Calculated properties

Within PET-OMat-S (machine-learned potential), In₈AuCuMn₂ (P422) (-2% uniaxial strain along [110]) is found to have a cell volume per atom of 20.6 Å^3/atom.
YScAl4N6 (Cm) (+1.5% biaxial strain in the (001) plane) was studied in PET-MAD-S 1.6 (machine-learned potential), where its cell volume per atom equals 10.1 Å^3/atom.
ZnMgO₂ (P4/mmm) (-1% uniaxial strain along [100]) was studied in rigid-ion Morse (force field), where its cell volume per atom equals 9.2 Å^3/atom.
Within PBE, KLaZr2O6 (Pmm2) (at 6 GPa) is found to have a cell volume per atom of 13.9 Å^3/atom.
Within optB88-vdW, Ta₂O₅ (I4/mmm) is found to have a cell volume per atom of 19.1 Å^3/atom. Experiment gives Ta2O5 (Pmmm) a volume of 12.73 Å³/atom (diffraction).
Within EAM (force field), AgTi₂ (I4/mmm) is found to have a cell volume per atom of 17.9 Å^3/atom.
W4S5Se3 (Cm) (Cm order with 50% unlike pairs) was studied in r2SCAN+D3(BJ), where its cell volume per atom equals 18.9 Å^3/atom.
Within PBE, CdLiPO₄ (I4̄) (+1.6% biaxial strain in the (110) plane) is found to have a cell volume per atom of 14.0 Å^3/atom. As measured, unstrained CdLiPO4 (Pna21) has a volume of 11.54 Å³/atom (diffraction).
Within vdW-DF-cx, hexagonal-diamond Ge is found to have a cell volume per atom of 23.9 Å^3/atom. In experiments on Ge (Fd-3m), the volume is 22.64 Å³/atom (298 K, diffraction).
Within PBE, AlGaIn₂S₆ (R3) (at 4 GPa) is found to have a cell volume per atom of 19.4 Å^3/atom.
cubic PbTiO3 (Pm-3m) was studied in PBE, where its cell volume per atom equals 12.5 Å^3/atom. In the lab, PbTiO3 (P4mm) shows a volume of 12.66 Å³/atom (90 K, diffraction).
Within MACE-MPA-0 (machine-learned potential), Cu₂H₂OS (Pm) (-1.6% biaxial strain in the (001) plane) is found to have a cell volume per atom of 12.0 Å^3/atom.
Within PET-OMat-S (machine-learned potential), Al₆Cu₆Lu (Immm) (+0.8% biaxial strain in the (001) plane) is found to have a cell volume per atom of 14.6 Å^3/atom.
TaCu₃Se₂S₂ (Cmm2) was studied in PET-MAD-S 1.6 (machine-learned potential), where its cell volume per atom equals 21.8 Å^3/atom.
Ru₂MoTi (P4/mmm) was studied in PET-OMAD-S (machine-learned potential), where its cell volume per atom equals 14.2 Å^3/atom.
Within MACE-MPA-0 (machine-learned potential), GaBAs₂ (F4̄3m) is found to have a cell volume per atom of 18.8 Å^3/atom.